Simulation summary

According to PBEsol, a thin (001)-oriented layer of YbPdZn (t ≈ 8 Å, outermost Yb atoms replaced with La) has a work function φ of 2.73 eV.
According to r2SCAN+D4, a neutral Cd vacancy in CdZn2S2Te [P3m1] (24-atom cell, from the pure elements) (remark: doubtful) has a ΔEf of 3.25 eV.
According to vdW-DF3-opt1, rhombohedral Ba3MoO6 [R-3] has an atomic volume of 18.2 Å^3/atom.
At the r2SCAN level, an O dopant on a Br site in a sheet of RhTeBr (on 1 of 12 sublattice sites) shows an electron affinity χ of 4.90 eV.
According to mBEEF, monoclinic UFe4Al8 [C2/m] has an average DOS within approximately ±0.4 eV of the Fermi level of 0.880 states/eV per atom, a spin polarization ratio near the Fermi energy of 6.38 % and a highest spin magnetic moment among all atomic sites of 1.665 μB. When UFe4Al8 (I4/mmm) is measured, the ordered moment is 1.08 μB (single crystal, for Fe, 4.2 K, single-crystal neutron diffraction).
According to SG4, the (010) face of orthorhombic TiNbMo4 [Cmmm] (14.3 Å thick film) has a work function φ of 3.87 eV.
According to LDA, a Pb dopant on a Bi site in tetragonal YZrBi [I4/mmm] (on 1 of 10 sublattice sites) (remark: doubtful: it includes the strain energy of another functional's geometry) has a substitutional energy of 0.45 eV.
According to r2SCAN, the (100) face of orthorhombic YPd2Si [Pnma] (7.3 Å thick film) has a work function φ of 4.55 eV.
According to AM05, a Cd dopant on a Cu site in tetragonal LiLa2CuO2S2 [P-4m2] (on 1 of 4 sublattice sites) (remark: doubtful: it includes the strain energy of another functional's geometry) has a substitutional energy of 1.37 eV.
According to r2SCAN, a Mn dopant on a Mo site (next to 8 Mo) in cubic NbMo3 [Fm-3m] (16.7% Mn substitution) has an a-axis lattice constant of 6.285 angstrom, an average distance from the dopant site to its 8 nearest neighbors of 2.707 angstrom and a relative change in mean atomic volume of -3.822 %.
According to PBEsol, monoclinic YHf5N6 [C2/m] has a bulk modulus of 264 GPa.
According to PET-OMat-S (machine-learned potential), a Ta dopant on an Y site (next to 3 As, 2 Bi and 1 Se) in monoclinic Y4BiAs2Se [P2/m] (on 1 of 16 sublattice sites) has a substitutional energy of 3.52 eV.
According to HSE12s, a sheet of ScInSnF6 [P3] (2 layers) (remark: doubtful) has an electron affinity χ of 4.87 eV.
At the r2SCAN level, a Ca dopant on a Sr site in tetragonal Sr2CoMoO6 (on 1 of 6 sublattice sites) (remark: not the ground state) shows a substitutional energy of 0.31 eV.
According to PET-MAD-S 1.6 (machine-learned potential), a neutral Zn vacancy (site 2 of 3) in MgZn3S2Te2 [Pm] (32-atom cell, from the pure elements) has a ΔEf of 2.50 eV.
At the v2-sregTM level, a neutral Sn monovacancy (next to 2 Cu and 6 Ni) in rhombohedral AgCuNiSn [R-3m] (32-atom simulation cell) shows an average DOS within approximately ±0.4 eV of the Fermi level of 0.437 states/eV per atom.
According to LDA, the (101) face of tetragonal SrBe2P2 [I4/mmm] (10.5 Å thick film) (remark: doubtful: it includes the strain energy of another functional's geometry) has a surface energy γ of 0.89 J m⁻².
According to HSE06, a neutral Ta vacancy (site 1 of 2) in Ta3V2C5 [R-3m] (40-atom cell) has an average DOS within approximately ±0.4 eV of the Fermi level of 0.252 states/eV per atom.
According to r2SCAN, monoclinic Sr2ZnPBi [P2_1/m] has an atomic volume of 31.1 Å^3/atom.
According to r2SCAN, a neutral Fe-on-Co antisite (next to 1 Co, 4 Fe and 7 Ni) in monoclinic Fe3Co4Ni5 [P2/m] (24-atom simulation cell) has an average DOS within approximately ±0.4 eV of the Fermi level of 0.646 states/eV per atom, a spin polarization ratio near the Fermi energy of -58.46 %, a net spin magnetic moment per cell of 39.22 μB and a highest spin magnetic moment among all atomic sites of 3.027 μB.
At the r2SCAN level, the (0001) surface of Co3PtNi3 [P63/m] (8.2 Å film) shows a surface energy γ of 2.03 J m⁻².
At the PBEsol level, tetragonal NiCu2Zn3 [P4/mmm] (remark: without LO-TO splitting) shows a highest optical phonon frequency at Γ of 248 cm^-1.
At the optB88-vdW level, cubic Mg7Sc [Fm-3m] shows an average DOS within approximately ±0.4 eV of the Fermi level of 0.713 states/eV per atom.
According to r2SCAN, the (010) surface of Cs2AuCdO [P21/m] (9.7 Å film) has an ionisation energy of 2.47 eV.
At the PBEsol level, a neutral Pd vacancy in CoPdAs6 [C2/m] (32-atom cell) shows an average DOS within approximately ±0.4 eV of the Fermi level of 0.332 states/eV per atom.
According to r2SCAN, a neutral Sr monovacancy in tetragonal Sr2Cu4GeAs3 [P-4m2] (30-atom simulation cell) has an average DOS within approximately ±0.4 eV of the Fermi level of 0.355 states/eV per atom.
According to BLYP+D3, Zn substituting for Si (site 1 of 2) in α-Si3N4 [P31c] (1 in 12) (remark: doubtful: the moment doesn't fit the electron count, so bands are partly filled on this k-mesh) has a net spin magnetic moment per cell of 1.786 μB and a highest spin magnetic moment among all atomic sites of 0.389 μB.
According to HISS, the (100) surface of BaMgAu2Zn [I-4m2] (6.5 Å film) has a work function φ of 3.30 eV.
According to PBEsol, a Cl dopant on a Se site in orthorhombic BaLaCuS2Se [Cmcm] (on 1 of 6 sublattice sites) has a substitutional energy of 0.18 eV.
According to r2SCAN, an Au dopant on a Pt site in hexagonal BaPtCu [P-6m2] (on 1 of 8 sublattice sites) has a substitutional energy of 0.07 eV.
According to r2SCAN+rVV10, a 2D sheet of hexagonal Ni3GeTe2 [P6_3/mmc] (1L) has a cleavage energy Ecl of 0.48 J m⁻².
At the SOGGA level, orthorhombic Ba3NiRu2Ir3As6 [F222] (remark: doubtful: it includes the strain energy of another functional's geometry) shows an enthalpy of mixing ΔH_mix from the I-4m2 end members BaRuIrAs2 and BaNiIrAs2 of -2.261 meV/atom.